SnTe5 (tin telluride) [Cmcm, #63] | PET-MAD-S 1.6 (machine-learned potential) (remark: doubtful: it includes the strain energy of another functional's geometry) | formation enthalpy: 0.08 eV/atom
As2Cl2MoTa [Cm, #8], uniaxial strain ε = -2.4% along [001] | LDA | theoretical energy gap: 0.00 eV
galena (PbS) | GW (G0W0@PBE) | theoretical lowest direct band-gap energy E_dir: 0.764 eV [experiment: smallest direct gap 0.41 eV (rocksalt, 300 K, direct)]
TaNbS5 (tantalum niobium sulfide) [Pmn21, #31] | HSE06@PBE | theoretical lowest direct band-gap energy E_dir: 1.967 eV
ordered Sc0.4In0.4Ga0.2N [R3m, #160], (0001)-plane biaxial strain: -0.75% | PET-OMat-S+D3(BJ) (machine-learned potential) | energy difference ΔE with respect to the unstrained lattice: 1.724 meV/atom | ⟨σ∥⟩ (tension positive): -3.263 GPa
SnSiC2 [P3m1] | PBEsol | theoretical lowest direct band-gap energy E_dir: 1.680 eV
Fe3CoNi8 [P2/m] | LDA | shortest Ni nearest-neighbour distance: 2.423 Å | longest Ni–X distance (X = first-shell neighbor): 2.455 Å
B2 GaRu | r2SCAN (remark: without LO-TO splitting) | highest-frequency Γ mode without LO–TO splitting: 219 1/cm
ordered Sn0.2Ge0.8Se0.4Te0.6 [I4mm, #107] | LDA | formation enthalpy: -0.10 eV/atom
Mg2CdZn3O6 (magnesium cadmium zinc oxide) [Cm, #8], uniaxial strain ε = -1.5% along [001] | PBEsol | effective mass of electrons: 0.20 mₑ
PtNi2CoAl2 [P4mm] | PET-OMat-S (machine-learned potential) | formation enthalpy: -0.44 eV/atom
Ni3Sb [R-3m] | PBE | volume per atom: 14.7 Å3/atom [experiment: Ni3Sb (Pmmn): volume 13.02 Å³/atom (diffraction)]
B2 AgMg | PBE+D3(BJ) | D(E) averaged from about 0.2 eV below to about 0.2 eV above EF: 0.277 states/eV per atom | ⟨vF⟩: 12.77 10⁵ m/s | direction-averaged Drude plasma frequency: 8.572 eV | mean ρ0 × λ over crystal directions: 9.024 10⁻¹⁶ Ω m²
Li3CuNi3O8 (lithium copper nickel oxide) [R-3m, #166] | PBE | volume per atom: 9.2 Å3/atom
intermetallic TiCo2 [P63/mmc, #194] | PBE | volume per atom: 12.2 Å3/atom [experiment: TiCo2 (Fd-3m): volume 12.55 Å³/atom (diffraction)]
GeO8Zr3 [Pmmm, #47], at the lattice parameters of Zr3NbO8 | LDA | theoretical lowest direct band-gap energy E_dir: 0.918 eV
ZrWN2 [R-3m] | optB88-vdW | volume per atom: 11.0 Å3/atom
LiCr2InF8 [I422], -2.4% biaxial strain in the (001) plane | LDA+U | largest atomic spin magnetic moment: 3.764 μ_B
ordered InTe0.5Se0.5, 2D sheet | r2SCAN (remark: doubtful) | electron affinity χ: 4.39 eV
Ba2LaO6Sb [C2/m, #12] | PBEsol | formation enthalpy: -2.72 eV/atom
Th2InH4 [I4/mcm] | r2SCAN | D(E) averaged from about 0.4 eV below to about 0.4 eV above EF: 0.246 states/eV per atom | GH: 63.89 GPa | Hill Young's modulus EH: 157.8 GPa | stiffness matrix element C11: 181.1 GPa | stiffness matrix element C12: 57.37 GPa | stiffness matrix element C13: 49.40 GPa
ordered Ge0.7Si0.3 [R3m, #160], (11-20)-plane biaxial strain: -0.5% | SevenNet-l3i5 (machine-learned potential) | volume per atom: 22.5 Å3/atom
Se2TaTe2W [P3m1, #156], at 8 gigapascals | MS2 | D(E) averaged from about 0.2 eV below to about 0.2 eV above EF: 0.602 states/eV per atom
ordered Hf0.5Zr0.5Se2 [P-3m1, #164], +2.25% (0001) biaxial strain, out-of-plane dimension fixed | revPBE | theoretical energy gap: 0.29 eV
HfSnO4 [P21/m] | LDA | effective mass of electrons: 0.42 mₑ
ordered Cd0.25Zn0.75Se [Pm, #6] | revPBE+D3 | volume per atom: 24.4 Å3/atom
ordered Al0.25Ga0.75Sb [P-43m, #215] | LAK | theoretical lowest direct band-gap energy E_dir: 0.681 eV
ordered NbSTe0.5Se0.5 [R3m, #160], (0001)-plane biaxial strain: +0.75% | PBE+D3(BJ) | strain component in the direction normal to (0001): -0.172 %
C40 Ge2Ta, (0001)-plane biaxial strain: +2.25% | CHGNet 0.3.0 (machine-learned potential) | volume per atom: 16.8 Å3/atom [experiment: unstrained Ge2Ta (P6222): volume 15.79 Å³/atom (diffraction)]
tetragonal BaC2 | HSE06@PBE | theoretical lowest direct band-gap energy E_dir: 3.185 eV
B1 PbTe, +1% (001) biaxial strain, out-of-plane dimension fixed | PBEsol | ⟨dNN⟩: 3.222 Å | shortest Te nearest-neighbour distance: 3.222 Å | longest Te–X distance (X = first-shell neighbor): 3.254 Å
Sr5V3Ni2O15 (strontium vanadium nickel oxide) [P-3m1, #164] | PBE+U | volume per atom: 12.3 Å3/atom